HISS run on delafossite AgInO2 (R-3m), on the r2SCAN structure finished: calculated band gap = 2.4 eV [lab value: optical gap 2.1 eV (from a Tauc plot, at an unstated temperature, by diffuse reflectance, on a powder)]
HSE06+D3 run on K2Hg(CN)4 (Fd-3m, cubic) finished: calculated band gap = 7.5 eV
GGA-PBE run on szomolnokite (FeSO4·H2O) finished: calculated band gap = 0.5 eV
RPBE run on Mo2S3 (P21/m, monoclinic) finished: calculated band gap = 0.0 eV
B3LYP run on 1T-SnSe2 (remark: it relaxed far from the starting structure) finished: calculated band gap = 1.9 eV [lab value: band gap 1.21 eV (300 K, piezoreflectance)]
LC-ωPBE run on orthorhombic LaFeO3 (Pnma), on the r2SCAN+U structure finished: calculated band gap = 8.9 eV
r2SCAN+D3 run on RuIn3 (P42/mnm) finished: calculated band gap = 0.4 eV
LAK run on alpha-MnSO4 finished: calculated band gap = 4.1 eV
HSE06+D3 run on cubic CdSe (F-43m, cubic) finished: calculated band gap = 1.6 eV [lab value: band gap 1.7 eV (zincblende, 300 K)]
evGW0 run on Ba3InS4Cl (I4/mcm, tetragonal), r2SCAN+rVV10 optimized structure finished: calculated band gap = 4.7 eV
PBE0 run on LiSrAl3N4 (P-1, triclinic) finished: calculated band gap = 4.8 eV [lab value: band gap 4.7 eV]
an optimally tuned hybrid with spin-orbit coupling run on argyrodite-type Ag7AsS6, single point on the r2SCAN geometry finished: calculated band gap = 1.6 eV
G₀W₀@r2SCAN run on melilite-type Sr2CdGe2OS6, single point on the r2SCAN geometry finished: calculated band gap = 4.4 eV [lab value: band gap 3.62 eV (optical)]
HISS run on tetragonal CsAuBr3 perovskite, r2SCAN+rVV10 optimized structure finished: calculated band gap = 0.9 eV [lab value: band gap 1.6 eV]
HSEsol run on CdCl2-type NiCl2 (R-3m) finished: calculated band gap = 4.0 eV [lab value: band gap 4.7 eV]
r2SCAN0 run on Pb2O3 (P21/c, monoclinic), single point on the r2SCAN geometry finished: calculated band gap = 2.9 eV
HSE run on cubic CsSnCl3 (Pm-3m, cubic), r2SCAN+rVV10 optimized structure finished: calculated band gap = 1.2 eV [lab value: band gap 2.83 eV (cubic perovskite, powder, 300 K, UV-visible diffuse reflectance)]
SCAN run on CrCl3 (C2/m) finished: calculated band gap = 2.9 eV [lab value: optical gap 3.1 eV (monoclinic layered, optical transmission)]
r2SCANh run on Sr4V2O4(Se2O5)(SeO3)4 (Fdd2), on the r2SCAN structure finished: calculated band gap = 3.8 eV [lab value: band gap 2.66 eV (powder, UV-vis diffuse reflectance)]
GGA-PBEsol run on rock-salt GdN finished: calculated band gap = 0.0 eV [lab value: GdN (Fm-3m): band gap 0.95 eV (film, 95 nm, optical absorption)]
DD-RSH-CAM with spin-orbit coupling run on Cs3As (P63cm), on the r2SCAN+rVV10 structure finished: calculated band gap = 0.9 eV
GGA-PBEsol run on EuF2 (Fm-3m, cubic) finished: calculated band gap = 0.0 eV
optB86b-vdW run on witherite (BaCO3) (Pnma) finished: calculated band gap = 4.4 eV
HSE06+D3 run on orthorhombic CuFe2S3 (remark: D3 may have made this false) finished: calculated band gap = 1.8 eV
DD-r2SCANH with spin-orbit coupling run on Li2In2SiSe6 (Cc, monoclinic), r2SCAN+rVV10 optimized structure finished: calculated band gap = 2.9 eV [lab value: optical gap 2.54 eV (at an unstated temperature)]
HSE06 with spin-orbit coupling run on Pd3P2S8 (P-3m1, trigonal), r2SCAN+rVV10 optimized structure finished: calculated band gap = 2.5 eV [lab value: band gap 2.12 eV]
r2SCANh run on CoBr2 (P-3m1, trigonal) finished: calculated band gap = 3.0 eV [lab value: CoBr2 (P-3m1): band gap 3.0 eV (film, 1 layer, scanning tunnelling spectroscopy)]
HSE run on Cs2Hg3S4 (Ibam, orthorhombic), r2SCAN+rVV10 optimized structure finished: calculated band gap = 2.9 eV [lab value: band gap 2.81 eV (direct)]
HSE06, corrected for spin-orbit coupling run on HgF2 (Fm-3m, cubic) finished: calculated band gap = 2.5 eV
PBE0 run on SiB6 (Pm-3m) finished: calculated band gap = 1.1 eV [lab value: SiB6 (Pnnm): band gap 0.5 eV (approximate)]
LAK run on LaVO4 (P21/c), on the r2SCAN structure finished: calculated band gap = 4.1 eV [lab value: band gap 3.5 eV (monoclinic monazite, powder)]
HSE run on BiCuOSe (P4/nmm, tetragonal), single point on the r2SCAN geometry finished: calculated band gap = 1.1 eV [lab value: band gap 0.8 eV (ZrSiCuAs type, approximate)]